- Co4N (Pm-3m), spins ferromagnetic: DFT (LDA) (remark: doubtful: it includes the strain energy of another functional's geometry) ΔH_f -0.03 eV per atom
- trigonal Cd3HgS2Se2 (P3m1), biaxial ε_∥ = +1%, (0001) plane: MACE-MPA-0 (machine-learned potential) volume 28.8 Å³/atom
- tetragonal silver indium tantalum oxide (Ag2InTaO5) (P4mm), at p = 10 GPa: revPBE calculated VBM–CBM gap 0.00 eV
- B2 CoTi, uniaxial strain ε = -0.75% along [111]: MEAM (force field) volume 12.4 Å³/atom
- cubic cadmium aluminum selenide (Fd-3m), constrained to the CdCr2Se4 lattice: DFT-r2SCAN calculated smallest valence-to-conduction band gap at the same k-point 2.167 eV; vs experimental value: CdAl2Se4 (I-4): optical gap = 2.95 eV (assuming a direct transition, at room temperature, by optical transmittance and reflectance, on a single crystal)
- TaWMo2Ge4Si4 (Imm2): DFT-PBE distance from Ge to its farthest first-shell neighbor 2.769 Å
- monoclinic sodium lithium manganese oxide (NaLiMn2O4) (P2), -3% [001] uniaxial strain, lateral dimensions fixed: DFT-PBEsol calculated VBM–CBM gap 1.11 eV
- tetragonal Zn2SSe (P-4m2), biaxial ε_∥ = +0.8%, (110) plane: DFT-PBE (remark: without LO-TO splitting) maximum zone-center phonon frequency (no LO-TO splitting) 270 cm-1
- orthorhombic intermetallic TaNbMo2Al12 (Pmmm), biaxial ε_∥ = +3%, (001) plane: DFT-r2SCAN distance from Mo to its farthest first-shell neighbor 2.893 Å, lattice strain Δd/d_0 of the (001) planes -1.494 %
- orthorhombic SnSi3C2Ge2 (Cmm2): DFT-r2SCAN N(E) within ~0.2 eV of E_F 0.196 states/eV per atom
- empressite (AgTe), biaxial ε_∥ = -2.4%, (001) plane: PET-OMAD-S+D3(BJ) (machine-learned potential) (remark: doubtful: it relaxed to a cell whose proportions differ from the given one's by over 8%) E_strain 7.518 meV atom⁻¹, mean in-plane stress σ_∥ (positive = tensile) -2.092 GPa
- trigonal Hg2STe (P3m1), +2% [0001] uniaxial strain, lateral dimensions fixed: Stillinger-Weber (force field) (remark: without LO-TO splitting) maximum zone-center phonon frequency (no LO-TO splitting) 323 cm-1
- rhombohedral Zr4HfC2N3 (R-3m), uniaxial strain ε = +3.6% along [0001]: PET-OMat-S (machine-learned potential) E_strain 16.63 meV atom⁻¹, longitudinal stress in uniaxial tension (+) or compression (−) 12.03 GPa
- tetragonal titanium tungsten oxide (TiWO5) (I4mm): DFT-PBEsol volume 17.4 Å³/atom
- half-Heusler niobium iron antimonide: PET-OMat-S (machine-learned potential) bulk modulus 145 GPa
- cubic intermetallic YHg (Fm-3m): DFT (LDA) ΔH_f -0.41 eV per atom